First-principles data

Within DFT-HSE06, Zr2IrRu3 (R-3m) (+1.5% biaxial strain in the (0001) plane) is found to have a computed band gap of 0.00 eV.

Within DFT-HSE06, Sr₅Bi₂OSe (P4/mmm, No. 123) is found to have a computed band gap of 1.44 eV.

W2Co3Ni3 (R32) (+2.25% biaxial strain in the (0001) plane, other dimensions held) was studied in DFT-r2SCAN, where its computed band gap equals 0.00 eV.

Within PBEsol0, AuAgCl₆ (P312, No. 149) (+2.25% (0001) biaxial strain) (remark: doubtful) is found to have a computed band gap of 1.79 eV.

Within DFT-HSE06, AgAuNiIn (P3m1, No. 156) is found to have a computed band gap of 0.00 eV.

CH₃N₃O₂S (P1̄, No. 2) (under uniaxial strain of +2% in the [001] direction) was studied in HSE06+D3, where its computed band gap equals 5.80 eV.

Within mBEEF, Ba2CoB2O6 (R-3m) (+3.6% biaxial strain in the (0001) plane, other dimensions held) is found to have a computed band gap of 0.00 eV.

Al7P4Sb3 (R3) was studied in TPSSh, where its computed band gap equals 1.83 eV.

TiAgSi₂ (P4/nmm, No. 129) (in the HfAgSi₂ lattice) was studied in LAK, where its computed band gap equals 0.00 eV.

TiCr₂NbO₈ (C222, No. 21) (in the TiV₂NbO₈ lattice) was studied in AM05, where its computed band gap equals 0.00 eV.

Within r2SCAN+SOC, W₃Pd₂ (I4/mmm, No. 139) (+3% (110) biaxial strain) is found to have a computed band gap of 0.00 eV.

Within HISS+SOC, YFeIrSi₂ (I4̄m2, No. 119) (-1% (001) biaxial strain) is found to have a computed band gap of 0.00 eV.

Within DFT-r2SCAN, Ba₂GaSn₂ (Cmc2₁, No. 36) is found to have a computed band gap of 0.00 eV.

Within HSE03, CoRu₂ (Cmcm, No. 63) (in the CoNi₂ lattice) is found to have a computed band gap of 0.00 eV.

Within HSE12s, MgHf3Pt2 (P4/mmm) is found to have a computed band gap of 0.00 eV.

Within DFT-HSE06, CdAl₄Sb₄Se (R3m, No. 160) is found to have a computed band gap of 1.52 eV.

Cd₂Nb₂O₇ (C2/m, No. 12) was studied in DFT-PBEsol, where its computed band gap equals 3.22 eV.

Within DFT-HSE06, Sn₃WN₆ (Cmc2₁, No. 36) is found to have a computed band gap of 1.65 eV.

Within B1WC, MgPb3Se3Te (Pmm2) is found to have a computed band gap of 0.73 eV.

Within DFT-r2SCAN, Co₅Al₃ (P3m1, No. 156) is found to have a computed band gap of 0.00 eV.

Within rSCAN, Mg₂Y₃Sn (P3̄m1, No. 164) (+2.4% (0001) biaxial strain) is found to have a computed band gap of 0.00 eV.

Ag₃PS₄ (I4̄2m, No. 121) (-3% (001) biaxial strain) was studied in SCAN+rVV10, where its computed band gap equals 1.42 eV. When unstrained Ag3PS4 (Pmn21) is measured, the band gap is 2.43 eV (powder, diffuse reflectance).

Within BLYP, AuCuS (Cmcm, No. 63) is found to have a computed band gap of 0.16 eV.

Ga₄Al₃N₇ (R3m, No. 160) was studied in CAM-B3LYP+SOC, where its computed band gap equals 5.91 eV.